perovskite CaMoO3 | HSE06 | V/N: 12 Å³/atom; vs lab value: volume 11.84 Å³/atom (diffraction)
CuTiF6 [P-1] | r2SCAN+U | spin-spiral energy gain over the lowest collinear state: 0.0 meV per magnetic atom | deviation from collinearity of the nearest mutually rotated spins in the spin spiral: 0.00 degrees | twist rate of the spin spiral: 0 ° per nm
HfNbMn3Fe [P63mc] | r2SCAN | V/N: 14 Å³/atom
InThMo2N5 [P3] | r2SCAN | density: 8.87 g/cm³ | E_hull (compound itself excluded from the hull): 126 meV per atom | crystal binding energy relative to isolated atoms: 5.58 eV per atom | DOS at the Fermi level: 0.11 per eV per atom
hexagonal NiTe | r2SCAN+rVV10 (remark: the magnetic order is undecided) | net spin moment: 0.0 μB per atom
MnSi2P4 [Cm], double counting: fixed, bands: pbesol, kelvin: 600 | PBEsol+DMFT at 600 K with a fixed double counting, paramagnetic | energy gap from paramagnetic DMFT: 0.0 eV | m*/m_band (DMFT): 2.03 | DMFT electronic specific heat coefficient per formula unit: 30.4 mJ/(mol K²) | largest long-lived local moment along one axis in paramagnetic DMFT: 0.98 μB | largest equal-time local moment ⟨m_z²⟩^(1/2) from dynamical mean-field theory (DMFT): 2.00 μB
CuSn2O3 [P-1] | r2SCAN+rVV10 | V/N: 13 Å³/atom
Bi2Sb2Se3 [R-3m] | optB86b-vdW | net spin moment: 0.0 μB per atom
CO2 [P42/mnm] | r2SCAN+rVV10 | heat of formation: -1.4 eV per atom
Ca3TbAlTi3O12 [Pc] | B3LYP (remark: 4f levels left out) | calculated fundamental gap including spin–orbit effects: 4.62 eV
FeCo2 [I4/mmm] | r2SCAN with spin-orbit coupling in second variation | r2SCAN m_orb at the site with the largest local moment: 0.044 μB
Y4Co19Ir [Immm] | r2SCAN | magnetisation μ_0M computed with the r²SCAN functional: 1.08 T | μ0H_a (r2SCAN, self-consistent): 5.7 T | self-consistent r2SCAN energy-product limit: 233 kJ/m³ | hardness parameter κ from self-consistent r2SCAN calculations: 1.62